Simulation summary

Within RPBE, rhombohedral InScO₃ (No. 160) (remark: doubtful: it includes the strain energy of another functional's geometry) is found to have a formation energy from the elements of -1.90 eV per atom. Within DFT (PBE), GeSi2N4 (Pm) (+2.4% biaxial strain in the (100) plane, other dimensions held) is found to have a calculated E_g of 2.96 eV. orthorhombic Ba₃SrSn₄O₁₂ (No. 25) was studied in DFT (PBEsol), where its formation energy from the elements equals -2.31 eV per atom. In the lab, MnZn (Pm-3m) shows a volume of 14.47 Å³/atom (diffraction). B2 MnZn was studied in vdW-DF-cx, where its V/N equals 13.1 Å^3/atom. In experiments on unstrained BN (hexagonal, P63/mmc), the band gap is 6.0 eV (direct). w-BN (under biaxial strain of +1.5% in the (0001) plane) was studied in AM05, where its calculated E_g equals 5.11 eV. trigonal CSi₅ (No. 164) was studied in DFT (PBEsol) (remark: without LO-TO splitting), where its highest-frequency Γ mode without LO–TO splitting equals 719 cm^-1. When unstrained CuCl (P63mc) is measured, the volume is 21.25 Å³/atom (diffraction). beta-CuCl (uniaxial strain ε = +0.8% along [11̄00]) was studied in GFN1-xTB (tight binding), where its V/N equals 20.9 Å^3/atom. Measurements on unstrained NiCr2O4 (spinel, Fd-3m) find an optical gap of 1.8 eV (ceramic, 298 K, direct-transition plot, UV-Vis absorption). Within DFT-LDA, nichromite (NiCr₂O₄) (uniaxial strain ε = -0.75% along [001]) is found to have a calculated E_g of 0.00 eV. Within DFT (PBE), B2 PtAl (remark: without LO-TO splitting) is found to have a highest-frequency Γ mode without LO–TO splitting of 210 cm^-1. rhombohedral RuCo₂Ni₂Si₁₀ (No. 160) was studied in DFT (PBE) (remark: doubtful: it includes the strain energy of another functional's geometry), where its formation energy from the elements equals -0.34 eV per atom. A free-standing 2D crystal of SnBiSbSe₄ was studied in DFT (PBEsol) (remark: doubtful), where its electron affinity χ equals 5.05 eV. When unstrained CuGaS2 (chalcopyrite, I-42d) is measured, the highest zone-centre phonon is 372 cm⁻¹ (Raman spectroscopy). CuGaS2 (P4/mmm) (+3% uniaxial strain along [001]) was studied in CHGNet 0.3.0 (machine-learned potential) (remark: without LO-TO splitting), where its highest-frequency Γ mode without LO–TO splitting equals 173 cm^-1.